We ran PBE on PtMn₃ in Pm-3m, cubic (remark: not the ground state) and found that its DOS near EF (about ±0.2 eV) is 1.212 states/eV per atom, its ⟨vF⟩ is 3.579 10⁵ m/s, its spin polarization P close to the Fermi level is 15.66 % and its maximum site-projected spin moment is 0.764 Bohr magnetons. In the lab, it shows an ordered moment of 3 μB (Cu3Au type, for Mn, 77 K, atomically ordered).
When Li₆PAs in P-6m2, hexagonal is calculated with AM05, the atomic volume is 16 A^3/atom.
When LaMnGa2 in P4/mmm (+2.4% biaxial strain in the (001) plane) is calculated with LDA, the magnetic moment is 0.7 μB/atom.
When MgCuSe₂ in P3m1, trigonal is calculated with PET-MAD-S 1.6 (machine-learned potential), the atomic volume is 23 A^3/atom.
We ran PET-OMat-S (machine-learned potential) on GeS2 in I-42d and found that its atomic volume is 26 A^3/atom. In experiments on it, the volume is 22.88 Å³/atom (diffraction).
We ran r2SCAN on HfMoSi₂C₄ in P3m1, trigonal (ε_biax = -3% in the (0001) plane, all other strains zero) and found that its nearest-neighbor distance averaged over all atoms is 1.916 Å, its minimum first-shell coordination distance d_min of Hf is 2.047 Å and its largest Hf–ligand distance in the first coordination shell is 2.197 Å.
When cubic silicon nitride is calculated with HSE06@PBE, the computed lowest direct bandgap is 4.686 eV. Measurements on it find a band gap of 4.8 eV (cubic spinel, powder, soft X-ray absorption and emission spectroscopy).
We ran r2SCAN on BaPbZrHfO₆ in I-4, tetragonal and found that its reciprocal of the direction-averaged inverse hole effective mass is 1.186 m_e.